Computed values

In experiments on unstrained MgS (Fm-3m), the highest zone-centre phonon is 240 cm⁻¹ (infrared spectroscopy). Within PBEsol, wurtzite magnesium sulphide (-0.8% (0001) biaxial strain) (remark: without LO-TO splitting) is found to have a top zone-centre optical mode of 342 1/cm.
Within PBE, orthorhombic HfN₅Zr₄ (Immm, no. 71) (4 GPa) is found to have a near-Fermi-level density of states (DOS, window half-width ≈ 0.2 eV) of 0.309 states/eV per atom.
Within SevenNet-l3i5 (machine-learned potential), trigonal N₂VZr (P-3m1, no. 164) (-3% (0001) biaxial strain) is found to have a lowest zone-centre optic mode frequency (negative when imaginary) of 149.4 1/cm.
Within r2SCAN+rVV10, Li3Fe3TeO8 (R-3m) (+1.6% uniaxial strain along [0001]) is found to have a net spin moment of 0.9 μB per atom.
Experimentally, unstrained ZrN (cubic rocksalt, Fm-3m) has a shear modulus of 157 GPa. Experimentally, unstrained ZrN (fcc, Fm-3m) has a Young's modulus of 510 GPa. cubic ZrN (zirconium mononitride) (Fm-3m, no. 225) (lattice parameters set to TiN values) was studied in MACE-MPA-0 (machine-learned potential), where its VRH shear modulus G equals 213.5 GPa, its VRH Young's modulus equals 579.7 GPa, its elastic stiffness coefficient c11 equals 1353 GPa, its elastic stiffness coefficient c12 equals 339.1 GPa, its elastic stiffness coefficient c44 equals 109.0 GPa and its Poisson's ratio (Hill) equals 0.357.
trigonal AlGaN₃Y (P3m1, no. 156) (lattice parameters set to ScGaAlN₃ values) was studied in PBE, where its effective mass of electrons equals 0.26 m0.
A two-dimensional crystal of PbS₂Sn (biaxially strained in plane by -0.75%) was studied in HSE06@PBE (remark: doubtful), where its VBM depth below vacuum equals 5.0 eV.
hexagonal In₂O₅Zn₂ (P6₃/mmc, no. 194) (+2% (0001) biaxial strain) was studied in PBEsol, where its strain component in the direction normal to (0001) equals -1.722 %.
tetragonal Ge₂PdSrZn (I-4m2, no. 119) (+3% [100] uniaxial strain) was studied in PBE, where its V/N equals 21 Å3/atom.
Experimentally, BiFeO3 (R3c) has a = 5.574, c = 13.858 Å (rhombohedral perovskite, powder, calcined at 860 C, multiphase sample, XRD Rietveld) and a density of 8.39 g/cm³ (polycrystal, X-ray). Within PBE, rhombohedral BFO (R3c, no. 161) (remark: not the ground state) is found to have a cell parameter a of 5.570 Å, a c of 13.87 Å, a density of 8.361 g/cm3, a ⟨d_NN⟩ of 2.060 Å, a distance from bismuth to the closest atom in its first coordination shell of 2.360 Å and a longest Bi bond length in the first coordination shell of 2.473 Å.
Within PBE, orthorhombic CdIn (Pmmn, no. 59) (-4.5% (001) biaxial strain) (remark: doubtful) is found to have a ⟨v_F⟩ of 11.63 10⁵ m/s.
Within PBEsol, tetragonal GePt₂SiTi₂ (P-4m2, no. 115) (-1.2% [100] uniaxial strain) is found to have a V/N of 17 Å3/atom.
Within PBEsol+U, trigonal Cu₂GaO₄Sc (P-3m1, no. 164) is found to have a calculated energy band gap of 1.0 eV.
In the lab, LaTiO3 (Pm-3m) shows a volume of 12.05 Å³/atom (diffraction). Within PBE, trigonal LaTiO₃ (lanthanum titanium trioxide) (P3m1, no. 156) is found to have a V/N of 14 Å3/atom.
Within PBE, monoclinic Ge₂Si₄W₃ (Cm, no. 8) (remark: doubtful) is found to have a near-Fermi-level density of states (DOS, window half-width ≈ 0.2 eV) of 0.126 states/eV per atom.
monoclinic O₄SiSn (P2₁, no. 4) (+0.75% [001] uniaxial strain) was studied in PBEsol, where its longest O bond length in the first coordination shell equals 1.641 Å.
monoclinic FeNiO₂ (C2/m, no. 12) was studied in PBEsol, where its largest atomic spin magnetic moment equals 3.306 Bohr magnetons.
orthorhombic S₄Zr₃ (Cmmm, no. 65) was studied in PBE, where its cell parameter a equals 7.373 Å, its lattice parameter b equals 10.20 Å, its c equals 3.665 Å, its density equals 4.844 g/cm3, its ⟨d_NN⟩ equals 2.575 Å and its distance from zirconium to the closest atom in its first coordination shell equals 2.549 Å.
TmVO4 (I41/amd) (+1% uniaxial strain along [110]) was studied in PBE, where its mean lateral strain ε_lat equals -0.386 %.
As measured, Ge (diamond, Fd-3m) has a bulk modulus of 75 GPa (single crystal, adiabatic). cubic Ge (germanium) (Ia-3, no. 206) was studied in GFN1-xTB (tight binding), where its incompressibility equals 63 GPa.
monoclinic GaN₆Sc₅ (C2/m, no. 12) (shear strain of +3% between the [001] and [010] directions) was studied in PBE (remark: doubtful: the gap is so narrow that the bands may be inverted), where its hole effective mass (harmonic mean over directions) equals 0.364 m0.
In experiments on Ba2ZrTiO6 (alloy, Pm-3m), the band gap is 3.3 eV (diffuse reflectance). Within HSE06, Ba2ZrTiO6 (Fm-3m) is found to have a calculated energy band gap of 3.8 eV.
trigonal GaInO₆Sc₂ (P-3m1, no. 164) was studied in MACE-MPA-0+D3(BJ) (machine-learned potential) (remark: without LO-TO splitting), where its top zone-centre optical mode equals 610 1/cm.
Within PBEsol, monoclinic HfO₈Ti₃ (C2/m, no. 12) (shear strain of +2.25% between the [100] and [010] directions) is found to have a hole effective mass (harmonic mean over directions) of 2.624 m0, a strain energy of 1.975 meV per atom and a shear component of the stress tensor of 2.591 GPa.
Within MACE-MPA-0 (machine-learned potential), Pb2ZnSe3 (I4/mmm) is found to have a lowest zone-centre optic mode frequency (negative when imaginary) of -111.5 1/cm.
tetragonal CuGaSe₂ (copper gallium selenide) (I4₁/amd, no. 141) was studied in PBEsol, where its near-Fermi-level density of states (DOS, window half-width ≈ 0.2 eV) equals 0.402 states/eV per atom and its total-energy difference E − E_I-42d equals 190.3 meV per atom.
tetragonal SrHfO₃ (strontium hafnate) (P4/mbm, no. 127) (-3% (110) biaxial strain) was studied in PBEsol, where its lowest zone-centre optic mode frequency (negative when imaginary) equals -81.26 1/cm.
When Ni3Pt (Pm-3m) is measured, the saturation moment per atom is 0.38 μB (Cu3Au type (L1_2), ordered, annealed, ordered; extrapolated to 0 K). Within LDA, Cu3Au-type Ni₃Pt is found to have a net spin moment of 0.5 μB per atom.
Within r2SCAN, VZrN2Cl (F222) is found to have an enthalpy of formation of -1.1 eV/atom.
WP2 (C2/m) (+4.5% shear strain between [010] and [001]) was studied in PBEsol, where its near-Fermi-level density of states (DOS, window half-width ≈ 0.2 eV) equals 0.254 states/eV per atom, its strain energy equals 7.303 meV per atom and its shear component of the stress tensor equals 3.490 GPa.
tetragonal silver niobium oxide was studied in PBEsol, where its enthalpy of formation equals -1.9 eV/atom.
Within r2SCAN, trigonal Mo₂Se₃Te (P3m1, no. 156) (-1% (0001) biaxial strain) is found to have a hole effective mass (harmonic mean over directions) of 1.219 m0.